First-principles data

According to r2SCAN+U+rVV10, monoclinic Cs3TiBr6 (C2/c) has a magnetic moment at the Ti site of 0.89 μB.
At the r2SCAN meta-GGA level, orthorhombic Ca3Mg9Rh2 (Immm) shows a σ_abs/V for a small spherical nanoparticle in water at λ = 400–700 nm of 27 μm²/μm³ and a σ_abs/V for a small spherical nanoparticle in water at λ = 700–1350 nm of 3.9 μm²/μm³.
At the r2SCAN meta-GGA level, MnPd3Pt4 (C2/m) shows an average Bader volume per Mn atom of 10.3 Å^3, an average Bader volume per Pd atom of 14.6 Å^3 and an average Bader volume per Pt atom of 16.5 Å^3.
According to r2SCAN shifted to the HSE06 gap, orthorhombic RbLiDy2O4 (Cmcm) (remark: 4f levels left out) has a direct absorption onset at α = 1 μm⁻¹ of 5.58 eV, a calculated E_onset − Eg of 0.49 eV, a direct absorption onset at α = 10 μm⁻¹ of 6.00 eV, an absorption coefficient at 589 nm from direct transitions of 0.00 per μm and a photovoltaic efficiency limit of a 0.5 μm film from direct optical transitions of 0.0 %.
According to r2SCAN meta-GGA, Rb2Na2SiO4 (Pbca) has a hole mass along the a-axis of 24 m_0, a m*h,∥c of 25 m_0 and a mh* (∥ b) of 26 m_0.
At the r2SCAN meta-GGA level, trigonal Pt3Zn2Ga (P-3m1) shows a σ_abs/V for a small spherical nanoparticle in water at λ = 400–700 nm of 27 μm²/μm³ and a σ_abs/V for a small spherical nanoparticle in water at λ = 700–1350 nm of 4.2 μm²/μm³.
According to HSE06 hybrid DFT, triclinic C9H5O5Re (P-1) has a calculated direct band gap of 4.35 eV, a calculated E_gap with SO coupling of 4.21 eV and a calculated smallest direct gap including spin–orbit coupling (SOC) of 4.27 eV.
According to r2SCAN meta-GGA, La3Y2TaN6 (C2/m) has a σ_abs/V for a small spherical nanoparticle in water at λ = 400–700 nm of 10 μm²/μm³ and a σ_abs/V for a small spherical nanoparticle in water at λ = 700–1350 nm of 23 μm²/μm³.
At the r2SCAN meta-GGA level, SrIrIn6 (P4/mmm) shows a σ_abs/V for a small spherical nanoparticle in water at λ = 400–700 nm of 14 μm²/μm³ and a σ_abs/V for a small spherical nanoparticle in water at λ = 700–1350 nm of 6.6 μm²/μm³.
According to r2SCAN meta-GGA, tetragonal Ir2TaGa (I4/mmm) has a density of states at the Fermi level with spin-orbit coupling of 0.13 per eV per atom.
At the r2SCAN+U level, triclinic YMnW2O8 (P1) shows an E_above_hull of 70 meV atom⁻¹ and a density of 7.05 g/cm³.
At the r2SCAN+rVV10 level, triclinic Tl2SnS3 (P-1) shows an avg. Bader charge (Tl) of 0.63 e, an avg. Bader charge (Sn) of 1.55 e and an avg. Bader charge (S) of -0.94 e.
At the r2SCAN meta-GGA level, monoclinic BaTeO3 (P21/m) shows a Ba 5p orbital occupancy per atom of 5.9, a DOS-weighted average of E − E_VBM over occupied Ba 5p states of -10.68 eV, a Te 5s orbital occupancy per atom of 1.2, a DOS-weighted average of E − E_VBM over occupied Te 5s states of -7.98 eV, a Te 5p orbital occupancy per atom of 2.0 and a DOS-weighted average of E − E_VBM over occupied Te 5p states of -3.98 eV.
According to r2SCAN meta-GGA, monoclinic Sr2GaNbO6 (C2/m) has a volume per atom of 12 Å³ per atom.
At the r2SCAN meta-GGA level, YbTa2B6 (P6/mmm) shows a partial DOS of Yb 5d states at EF per eV and Yb atom of 0.24, a partial DOS of Yb 4f states at EF per eV and Yb atom of 1.10, a partial DOS of Ta 5d states at EF per eV and Ta atom of 0.34 and a partial DOS of B 2p states at EF per eV and B atom of 0.073.
According to r2SCAN meta-GGA, orthorhombic MgCu6Zn6 (Immm) has an unscreened Drude plasma energy of 6.84 eV, a smallest principal Drude plasma energy ħω_p of 6.56 eV, an energy of the lowest plasmon mode of 12.11 eV, a −Re(ε)/Im(ε) at a wavelength of 633 nm of 0.98, a percentage of solar radiation absorbed by an opaque slab of 22 % and a daylight transmission at 10 nm thickness of 19 %.
At the r2SCAN+rVV10 level, monoclinic Ba6Bi2AsSe (P21/c) shows a density of states at the Fermi level with spin-orbit coupling of 0.35 per eV per atom.
At the r2SCAN+rVV10 level, tetragonal Rb4US5 (I4) shows an avg. Bader charge (Rb) of 0.80 e, an avg. Bader charge (U) of 2.17 e and an avg. Bader charge (S) of -1.08 e.
At the HSE06 hybrid DFT level, monoclinic Na2Si2O5 (P21/c) shows a calculated direct band gap of 6.43 eV and a calculated E_gap with SO coupling of 6.33 eV.
At the r2SCAN meta-GGA level, Sc6PtSe2 (P-62m) shows a volume per atom of 20 Å³ per atom.
At the r2SCAN+U level, CaNi3(P2O7)2 (P21/c) shows a max. atomic-sphere spin moment ms of 1.74 μB, an average spin splitting in the highest 1 eV of occupied states of 0.014 eV, an average spin splitting within 1 eV above the conduction band minimum of 0.003 eV and an energy of the lowest competing magnetic order relative to the lowest altermagnetic order of 0.6 meV per magnetic atom. As measured, it has an ordered moment of 1.96 μB (monoclinic trimer chain, for Ni, 1.5 K, powder neutron diffraction).
At the r2SCAN meta-GGA level, cubic MgZrPtCu (F-43m) shows a bulk modulus B of 136 GPa.
At the r2SCAN meta-GGA level, Li6Nb2O7 (P-1) shows a shear modulus of 67.1 GPa, an elastic modulus (E) of 165 GPa, a Poisson ratio of 0.23, a density of 3.83 g/cm³, a bulk modulus (K) of 98.3 GPa and a universal anisotropy index A^U of 1.0.
At the r2SCAN meta-GGA level, tetragonal SrNiGe3 (I4mm) shows an ε2 at 0.5 eV excluding the intraband (Drude) term of 45, an ε2 at 0.75 eV excluding the intraband (Drude) term of 41, an ε2 at 1 eV excluding the intraband (Drude) term of 37, an ε2 at 1.25 eV excluding the intraband (Drude) term of 20, an ε2 at 1.5 eV excluding the intraband (Drude) term of 17 and an ε2 at 2 eV excluding the intraband (Drude) term of 21.